At the DFT-PBEsol level, Pb4S3Se (No. 12) shows an average volume per atom of 26.4 Å^3/atom.
At the HSEsol level, Ir5Ag (P4/mmm) shows an average volume per atom of 14.2 Å^3/atom.
At the PET-OMat-S+D3(BJ) (machine-learned potential) level, O8Sn3Ti (No. 21) shows an average volume per atom of 13.4 Å^3/atom.
At the PBE0 level, LaOSe2Tl (No. 39) shows an average volume per atom of 23.7 Å^3/atom.
According to PET-OMat-S+D3(BJ) (machine-learned potential), Sb2Se3 (P-3m1) has an average volume per atom of 26.9 Å^3/atom. Experimentally, Sb2Se3 (Pnma) has a volume of 26.92 Å³/atom (diffraction).
At the PET-OMAD-S (machine-learned potential) level, YScPt2Sb2 (P-4m2) shows an average volume per atom of 22.1 Å^3/atom.
At the DFT-r2SCAN level, CaO2Sr (No. 141) shows an average volume per atom of 15.6 Å^3/atom.
According to DFT-r2SCAN, B2NP (No. 156) ((10-10)-plane biaxial strain: +3%) has an average volume per atom of 9.2 Å^3/atom.
At the HISS level, Bi4CdGa4Se (No. 160) shows an average volume per atom of 30.8 Å^3/atom.
According to DFT-r2SCAN, F6MoPb (No. 148) (remark: doubtful: the cell isn't fully relaxed) has an average volume per atom of 17.0 Å^3/atom.
At the MACE-MPA-0 (machine-learned potential) level, NbSi (No. 63) shows an average volume per atom of 15.1 Å^3/atom.
According to HISS, MgPb2S4Sn (No. 10) (uniaxial [100] strain of +1.2%) has an average volume per atom of 23.8 Å^3/atom.
According to DFT-PBEsol, Cu2CaGeTe4 (I-42m) (-0.8% biaxial strain in the (100) plane) has an average volume per atom of 29.4 Å^3/atom.
According to r2SCAN+rVV10+SOC, Tl2Pb2S3 (C2/m) (+1% biaxial strain in the (001) plane) has an average volume per atom of 27.8 Å^3/atom.
According to DFT-PBEsol, HfNi6Sc3Zr2 (No. 12) ((001)-plane biaxial strain: +2%) has an average volume per atom of 15.8 Å^3/atom.
According to DFT-PBEsol, BaMgAs2 (P-6m2) has an average volume per atom of 27.5 Å^3/atom.
According to r2SCANh, CdS5Sr4 (No. 139) has an average volume per atom of 26.1 Å^3/atom.
According to DFT-HSE06, BaLaP2Pd2 (No. 164) has an average volume per atom of 22.6 Å^3/atom.
According to DFT-PBEsol, TaNi6Sn (P4/mmm) (+1% biaxial strain in the (110) plane) has an average volume per atom of 12.3 Å^3/atom.
According to MS2, gallium tantalate (No. 65) (uniaxial [010] strain of +1%) has an average volume per atom of 11.0 Å^3/atom.
According to vdW-DF3-opt1, Hf3NZr (No. 221) has an average volume per atom of 17.8 Å^3/atom.
According to DFT-r2SCAN, Cu3Mg2S4Te (No. 160) (uniaxial [0001] strain of +1.5%) has an average volume per atom of 21.1 Å^3/atom.
At the MACE-MPA-0 (machine-learned potential) level, AsCuS (No. 164) ((10-10)-plane biaxial strain: -0.8%) shows an average volume per atom of 19.7 Å^3/atom. In the lab, unstrained AsCuS (Pnma) shows a volume of 19.35 Å³/atom (298 K, diffraction).
According to DFT (LDA), Ba2IrO4 (No. 139) (uniaxial [110] strain of -1.5%) has an average volume per atom of 14.6 Å^3/atom.
According to optB88-vdW, Mg2Pd3Sn (No. 164) has an average volume per atom of 16.7 Å^3/atom.
According to HISS, Hg3Zn3S2Te4 (P3m1) has an average volume per atom of 28.4 Å^3/atom.
According to DFT (LDA), InN2Sc (No. 166) has an average volume per atom of 11.6 Å^3/atom.
At the PBEsol+U level, CeClTe (No. 129) shows an average volume per atom of 26.9 Å^3/atom.
According to DFT-PBEsol, Ca3S4Sr (No. 65) has an average volume per atom of 23.4 Å^3/atom.
At the DFT-PBEsol level, In2O6SnZn (No. 146) (uniaxial [0001] strain of +1.2%) shows an average volume per atom of 12.1 Å^3/atom.
According to HISS, K4Ca2Cd2BiSb3 (Fmm2) has an average volume per atom of 35.4 Å^3/atom.
At the DFT (LDA) level, aluminum diboride (No. 191) (uniaxial [0001] strain of +0.5%) shows an average volume per atom of 8.3 Å^3/atom.